First-principles data

Na3LaB2S6 (P21/c) was studied in HSE, where its computed bandgap equals 3.72 eV.
NaTl-type LiZn (Fd3̄m, #227) was studied in r²SCAN, where its computed bandgap equals 0.00 eV.
Within HSE, NaBO₂ (P6₃/m, #176) is found to have a computed bandgap of 5.68 eV.
Within r²SCAN+rVV10, CsAgSe (P63/mmc) is found to have a computed bandgap of 0.73 eV.
Within r²SCAN+U, Rb₂NiF₅ (P4/mmm, #123) is found to have a computed bandgap of 1.90 eV.
Within r²SCAN0, Rb3Ba2W2O8(AsO4) (P21) is found to have a computed bandgap of 6.33 eV.
AlBP₂ (I4̄2d, #122) was studied in DD-r²SCANH, where its computed bandgap equals 1.65 eV.
LuGaO3 (R-3) was studied in HSE, where its computed bandgap equals 5.62 eV.
Within r²SCAN+rVV10, KIn₄(PF₆)₄I (I4, #79) is found to have a computed bandgap of 4.13 eV.
Within HSE, Cs₂AgIn₃Te₆ (C2/c, #15) is found to have a computed bandgap of 1.93 eV.
Within HSE, Pb₄MgSeS₄ (C2/m, #12) is found to have a computed bandgap of 1.03 eV.
Within r²SCAN+D4, Hf2Zr2AsN4Br2 (R-3m) is found to have a computed bandgap of 0.00 eV.
Y₂CF (R3̄m, #166) was studied in r²SCAN, where its computed bandgap equals 0.00 eV.
Within HSE, HfAs2O7 (P63/m) is found to have a computed bandgap of 6.24 eV.
As measured, Ga3AlN4 (alloy, P63mc) has a band gap of 3.95 eV (film, 106 nm, 300 K, spectroscopic ellipsometry). Within G0W0 with spin-orbit coupling, Ga₃AlN₄ (I4̄2m, #121) is found to have a computed bandgap of 4.01 eV.
Experimentally, MgSe (zincblende, F-43m) has a band gap of 4.0 eV. MgSe (P6₃/mmc, #194) was studied in TASK, where its computed bandgap equals 4.29 eV.